DFT results

Task: estimate the GGA-PBE result for 6H-SiC in #186.
Answer: formation energy -0.27 eV per atom
As measured, it has a formation enthalpy of -65.2 kJ/mol (6H, 298 K).

Task: estimate the BLYP result for ordered Mg$_{0.75}$Cd$_{0.25}$O in #221 (biaxially strained by +2% in the (001) plane).
Answer: theoretical smallest direct gap 2.479 eV

Task: estimate the PBE+U result for iridium nickel oxide (Ir$_3$NiO$_6$) in #65.
Answer: formation energy -1.04 eV per atom

Q: What does GGA-PBE give for lanthanum lutetium oxide (LaLuO$_3$) in #156 (remark: doubtful)?
A: The hole mass (harmonic mean over directions) is 1.176 m_e.

Task: estimate the GGA-PBE result for Ga$_5$AlN$_3$Sb$_3$ in #6 (biaxially strained by +2% in the (010) plane).
Answer: volume 23.7 Å³ per atom

Task: estimate the PBE+D3(BJ) result for ordered Cd$_{0.5}$Mg$_{0.5}$Te in #156 (biaxially strained by +1.6% in the (0001) plane, cell otherwise fixed).
Answer: theoretical band gap 1.32 eV

Task: estimate the MS2 result for L12 Ni$_3$Ge (lattice parameters set to Ni$_3$Mn values).
Answer: net magnetic moment 0.06 μB per atom

Q: What does PET-OMat-S (machine-learned potential) give for the Co-Ag-Ni compound Co$_6$AgNi in #187?
A: The bulk modulus is 170 GPa.

Q: What does GGA-PBEsol give for bcc Ta?
A: The volume is 17.7 Å³ per atom.
Experimentally, it has a volume of 18.06 Å³/atom (diffraction).

Q: What does LDA give for rutile TiO$_2$?
A: The theoretical band gap is 1.83 eV.
As measured, it has a band gap of 3.0 eV (rutile, direct).

Task: estimate the GGA-PBEsol result for HfZr2TiN4 in Cmme.
Answer: volume 11.1 Å³ per atom

Q: What does GGA-PBEsol give for zirconium silicide (ZrSi) in #65?
A: The volume is 17.7 Å³ per atom.
Experimentally, ZrSi (Cmcm) has a volume of 17.49 Å³/atom (diffraction).